Simulation summary

Compound & Symmetry & System & Theory & Result & measured \\
\hline
A15 Ta3Sn & - & -2.4% biaxial strain in the (001) plane & HSE12s & mean atomic volume 18 Å³/atom & unstrained Ta3Sn (Pm-3n): volume = 18.36 Å³/atom (diffraction) \\
β-ZrSi & Cmcm, no. 63 & - & DFT (PBEsol) & electronic density of states near the Fermi level (within about 0.2 eV) 0.280 states/eV per atom & - \\
ordered RbIn0.5Ga0.5H2 & Amm2, no. 38 & - & DFT (r2SCAN) & enthalpy of formation -0.3 eV/atom & - \\
VNb2CN2 & Amm2 & - & PET-OMat-S (machine-learned potential) & mean atomic volume 10 Å³/atom & - \\
ordered Al0.25In0.5Ga0.25OF & Cm, no. 8 & - & DFT (r2SCAN) & ⟨ε∞⟩ 2.892; long-wavelength index of refraction (isotropic average) 1.701 & - \\
ordered GaAs0.25Sb0.75 & P3m1, no. 156 & - & DFT (PBEsol) & mean atomic volume 27 Å³/atom & - \\
Mg2PtCu & P4/mmm, no. 123 & - & TM & mean atomic volume 15 Å³/atom & - \\
Pb5Si3 & Amm2, no. 38 & - & DFT (r2SCAN) & mean atomic volume 32 Å³/atom & - \\
Zn2As2O7 & C2/m & - & DFT (r2SCAN) & mean atomic volume 12 Å³/atom & Zn2As2O7 (C2/c): volume = 12.13 Å³/atom (240 K, diffraction) \\
TaCu2Zn3 & P4/mmm, no. 123 & - & DFT (PBEsol) & mean atomic volume 13 Å³/atom & - \\
Mg2BN2Br & C2/c, no. 15 & - & AFQMC & atomization energy per atom 4.668 eV/atom & - \\
fluorite-type CoSi2 & Fm-3m & +1% biaxial strain in the (001) plane & DFT (r2SCAN) & bulk resistivity at room temperature 9 uOhm cm & unstrained CoSi2 (fluorite, Fm-3m): resistivity = 15 μΩ cm (298 K, approximate) \\